Calculated properties

Rh₃Zn in #44 by DFT (LDA) => electronic DOS in a window of about ±0.2 eV centered on the Fermi energy 0.671 states/eV per atom, average Fermi velocity 4.307 10⁵ m/s
FeAlSi2 in Cmcm by DFT-HSE06 => electronic DOS in a window of about ±0.2 eV centered on the Fermi energy 0.228 states/eV per atom
RaAgSF in #129 by DFT-r2SCAN => C33 70.29 GPa, C44 31.27 GPa, Poisson's ratio νH in the Hill approximation 0.309, polycrystalline longitudinal sound velocity 3.515 km s⁻¹, isotropic aggregate VS 1.849 km s⁻¹, θD from elastic constants 218.4 K
C₅H₄N₂O₃Te₂ in #2 by rVV10 => ΔEf -0.29 eV atom⁻¹
Mg₃Al₂O₆ in #160 by vdW-DF-cx (remark: doubtful: it includes the strain energy of another functional's geometry) => ΔEf -2.92 eV atom⁻¹
CaPb₃Ge₂O₈ in #5, -1% uniaxial strain parallel to [010] by DFT-HSE06 => largest Ca–ligand distance in the first coordination shell 2.483 Å, strain averaged over the two transverse directions 0.128 %
TiAg in #141 by r²SCAN-L => V/N 17.5 A^3/atom [experiment: TiAg (P4/mmm): volume = 17.17 Å³/atom (diffraction)]
Fe13Ga3 in Amm2, at 10 GPa by DFT (LDA) => net magnetization 1.66 μ_B/atom
AgGa₂PSe₂ in #119 by DFT (LDA) => V/N 22.4 A^3/atom
In₂Ga₂Al₃As₇ in #160 by DFT-r2SCAN => effective mass of electrons 0.07 m_e
zirconium diselenide (ZrSe₂) in #166 by DFT-r2SCAN (remark: doubtful: it includes the strain energy of another functional's geometry) => ΔEf -1.58 eV atom⁻¹
Ti₂Si₂O₇ in #12, using the Sc₂Si₂O₇ cell parameters by PBEsol+DMFT => computed Eg 0.91 eV
Ba2YZrO6 in C2/m, +1.5% biaxial strain in the (010) plane by DFT-r2SCAN => largest Zr–ligand distance in the first coordination shell 2.124 Å, relative change in the (010) interplanar spacing -1.163 %
PbCd₂SeTe₂ in #156 by DFT-HSE06 => V/N 36.7 A^3/atom
GaLuO₃ in #160 by DFT-HSE06 => computed Eg 2.91 eV
ordered BaIn₂.₅Al₁.₅ in #115, (001) plane strained biaxially by +1.5% by DFT-PBEsol (remark: doubtful) => electronic DOS in a window of about ±0.2 eV centered on the Fermi energy 0.343 states/eV per atom
LaNiNb₂O₇Cl in #123 by DFT-r2SCAN => V/N 14.7 A^3/atom
Hf₂RuPt₃Si₄ in #115, external pressure of 15 GPa by DFT-r2SCAN => V/N 14.8 A^3/atom
Co2B in I4/mcm, no spin by DFT (LDA) (remark: doubtful: it includes the strain energy of another functional's geometry) => total energy with respect to the ferromagnetically initialised solution 29.23 meV per Co atom
CdHg3STe3 in Amm2 by MACE-MPA-0 (machine-learned potential) => lowest zone-centre optic mode frequency (negative when imaginary) 20.85 cm⁻¹
germanium dioxide (GeO₂) in #12, +1% uniaxial strain parallel to [001] by DFT-HSE06 (remark: doubtful) => reciprocal of the direction-averaged inverse hole effective mass 3.221 m_e
YTaN₂O in #154 by DFT-PBEsol => crystal density 8.451 g/cc, average nearest-neighbor distance 2.044 Å, a-axis lattice constant 5.607 Å, lattice parameter c 6.794 Å, shortest distance between tantalum and a neighbouring atom 1.966 Å
CdHg3S4 in R3m, +2.4% uniaxial strain along [11-20], other dimensions held by GAM => strain energy per atom 2.785 meV/atom, longitudinal stress in uniaxial tension (+) or compression (−) 1.596 GPa
PtAu₄Cu₃ in #47, using the NiAu₄Cu₃ cell parameters by DFT-r2SCAN => average nearest-neighbor distance 2.641 Å, mean Pt-site bond distance (CN = 12) 2.763 Å